compound & symmetry & theory & result & lab value \\
\hline
La3ThN4 & #65 & r2SCAN & permittivity at 633 nm (ε1) 5.2; permittivity at 633 nm (ε2) 1.9 & - \\
Na3Ce2PuS6 & C2/m & r2SCAN & nearest neighbours (Pu–S) 2.82 Å; nearest neighbours (Ce–S) 2.86 Å; nearest neighbours (Na–S) 2.96 Å & - \\
Mg2Pd4Pt2P & #139 & r2SCAN & electrons per atom (filled shells, Pd 4d) 9.4; band centre from the Fermi level (filled shells, Pd 4d) -3.45 eV; electrons per atom (filled shells, Pt 5d) 9.1; band centre from the Fermi level (filled shells, Pt 5d) -3.62 eV; electrons per atom (filled shells, P 3p) 3.4; band centre from the Fermi level (filled shells, P 3p) -6.47 eV & - \\
Pd8As2Se & #12 & r2SCAN & permittivity at 633 nm (ε1) -2.8; permittivity at 633 nm (ε2) 15 & - \\
BiCoTeO6 & #163 & r2SCAN+U & electron mass (in the ab plane) 1.6 m_e; electron mass (along c) 0.95 m_e & - \\
BaPt3GeSb & #63 & r2SCAN & interband ε2 (0.5 eV) 19; interband ε2 (0.75 eV) 12; interband ε2 (1 eV) 9.4; interband ε2 (1.25 eV) 15; interband ε2 (1.5 eV) 16; interband ε2 (2 eV) 19 & - \\
CoSc7Br12 & #148 & r2SCAN+rVV10 & field gradient Vzz (Co) -1.70 ×10²¹ V/m²; field gradient's asymmetry (Co) 0.00; quadrupole coupling size (Co) 17.3 MHz; highest NQR line (Co) 3.71 MHz & - \\
RuSe2Br6 & C2/m & r2SCAN + spin-orbit coupling & r2SCAN gap with the coupling 1.13 eV & - \\
NiAu3 & #139 & r2SCAN & electrons per atom (filled shells, Ni 3d) 8.9; band centre from the Fermi level (filled shells, Ni 3d) -1.00 eV; electrons per atom (filled shells, Au 5d) 9.7; band centre from the Fermi level (filled shells, Au 5d) -4.50 eV & - \\
C13H15FO2 & #2 & r2SCAN+rVV10 & mean electron effective mass 12.00 electron masses & - \\
Sc4Ag3Sn & #123 & r2SCAN & states at the Fermi level per eV per atom of its element (Sc 3d) 1.14; states at the Fermi level per eV per atom of its element (Ag 4d) 0.076; states at the Fermi level per eV per atom of its element (Sn 5s) 0.014; states at the Fermi level per eV per atom of its element (Sn 5p) 0.18 & - \\
DyZnGa & #194 & r2SCAN & interband ε2 (3 eV) 11; interband ε2 (5 eV) 10 & - \\
Zr2PdGa8 & #123 & r2SCAN & colour CIELAB (L*) 80; colour CIELAB (a*) 1; colour CIELAB (b*) 0.00; colour CIELAB (C*) 1 & - \\
La12Ni6P & #204 & r2SCAN & field gradient Vzz (La) -6.14 ×10²¹ V/m²; field gradient's asymmetry (La) 0.19; quadrupole coupling size (La) 30.6 MHz; highest NQR line (La) 6.53 MHz; field gradient Vzz (Ni) 7.06 ×10²¹ V/m²; field gradient's asymmetry (Ni) 0.39 & - \\
ScMg2Pt2 & Pmmn & r2SCAN & width of hyperbolic range 0.00 eV; mean interband ε2 from 800 to 2500 nm 42 & - \\
TlPbCeCl6 & P-31c & r2SCAN+U & formation energy -1.90 eV per atom & - \\
Sr3Pd4Al4 & #71 & r2SCAN & volume 21.0 Å³ per atom & - \\
CuSbS & #31 & HSE06 & computed band gap 0.00 eV & - \\
NaInTe2 & #140 & r2SCAN+rVV10 & volume 30.8 Å³ per atom & volume = 31.53 Å³/atom (diffraction) \\
HgZnS2 & #31 & r2SCAN & field gradient Vzz (Zn) -0.55 ×10²¹ V/m²; field gradient's asymmetry (Zn) 0.64; quadrupole coupling size (Zn) 1.63 MHz; highest NQR line (Zn) 0.459 MHz & - \\
ScNb4Ru5 & P4/mmm & r2SCAN & elastic constant (C11) 261 GPa; elastic constant (C12) 194 GPa; elastic constant (C13) 202 GPa; elastic constant (C33) 254 GPa; elastic constant (C44) 71.3 GPa; elastic constant (C66) 71.1 GPa & - \\
CoRh2Pt8 & #12 & r2SCAN & volume 14.8 Å³ per atom & - \\
Ba3ZnP3 & Cmce & r2SCAN+rVV10 & field gradient Vzz (Zn) 0.44 ×10²¹ V/m²; field gradient's asymmetry (Zn) 0.06; quadrupole coupling size (Zn) 1.29 MHz; highest NQR line (Zn) 0.388 MHz & - \\
Sr2PdSn2O8 & #12 & r2SCAN & r2SCAN gap without the coupling 2.43 eV & - \\